{"compound": "cubic WNi4Cu", "space_group": "F-43m", "method": "r2SCAN", "ρ [g/cm^3]": 11.66, "⟨d_NN⟩ [Å]": 2.429, "a [Å]": 6.500, "mean distance between the tungsten site and the 16 closest atoms [Å]": 2.725}
{"compound": "tetragonal CdPbSb2", "space_group": "I-42d", "method": "HSE06", "average volume per atom [Å³/atom]": 36.5}
{"compound": "hexagonal Zr6NiGa2", "space_group": "P-62m", "system": "at 6 GPa", "method": "r2SCAN", "relative change in volume ΔV/V_0 [%]": -4.728}
{"compound": "In2AlAs3", "space_group": "Cm", "method": "vdW-DF3-opt1", "enthalpy of formation [eV/atom]": -0.07}
{"compound": "rhombohedral CuFe2IO6", "space_group": "R3", "method": "SevenNet-0 (machine-learned potential)", "average volume per atom [Å³/atom]": 11.6}
{"compound": "GaAl2As3", "space_group": "I-4m2", "method": "PBEsol", "calculated electronic band gap [eV]": 1.22}
{"compound": "orthorhombic AlBN2", "space_group": "Pmc2_1", "system": "+1% (001) biaxial strain, out-of-plane dimension fixed", "method": "r2SCANh", "calculated electronic band gap [eV]": 5.43}
{"compound": "tetragonal LaPdHgGa2", "space_group": "I-4m2", "method": "PBEsol", "average volume per atom [Å³/atom]": 20.4}
{"compound": "tetragonal ScTi2Si2", "space_group": "P4/mbm", "method": "PET-MAD-S 1.6 (machine-learned potential)", "G_VRH [GPa]": 89.49, "polycrystalline Young's modulus (Hill) [GPa]": 213.1, "c11 [GPa]": 254.6, "c12 [GPa]": 44.98, "c13 [GPa]": 71.16, "c33 [GPa]": 162.5}
{"compound": "cubic YLi4Ag", "space_group": "F-43m", "method": "PBEsol", "speed of sound (longitudinal, polycrystalline) [km s⁻¹]": 3.572, "polycrystalline shear wave velocity [km s⁻¹]": 1.597, "elastic-constant Debye temperature T_D [K]": 204.8}
{"compound": "trigonal Sc2AlN3", "space_group": "P-3m1", "system": "-1.5% biaxial strain parallel to (0001)", "method": "LDA", "strain energy per atom [meV per atom]": 8.151, "mean in-plane stress (negative in compression) [GPa]": -8.986}
{"compound": "tetragonal ordered CuGa0.5Al0.5Se2", "space_group": "I-42m", "experiment": "CuGa0.5Al0.5Se2 (alloy): band gap = 2.21 eV (single crystal, 10 K, from A exciton series, wavelength-modulated reflectivity)", "method": "r2SCAN", "calculated electronic band gap [eV]": 0.62}
{"compound": "orthorhombic N3Cl", "space_group": "Cmc2_1", "system": "at 4 GPa", "method": "optB88-vdW", "calculated E_g^dir [eV]": 2.117}
{"compound": "rhombohedral KRhTe2", "space_group": "R-3m", "method": "PBEsol+DMFT", "highest long-lived on-site d-electron moment in the paramagnetic (PM) phase [μ_B]": 0.012, "maximum instantaneous local moment of a d shell [μ_B]": 1.129}
{"compound": "Ag3AsO4", "space_group": "P-43n", "system": "+2% biaxial strain in the (001) plane", "experiment": "unstrained Ag3AsO4 (P-43n): band gap = 1.6 eV (powder)", "method": "M06-SX", "calculated electronic band gap [eV]": 1.53}
{"compound": "3R-LaCuO2", "system": "-2.4% biaxial strain parallel to (0001)", "experiment": "unstrained LaCuO2 (3-layer polytype, R-3m): highest zone-centre phonon = 652 cm⁻¹ (powder, Raman)", "method": "PBEsol+U", "remark": "without LO-TO splitting", "highest phonon wavenumber at q = 0 (without LO–TO splitting) [1/cm]": 641}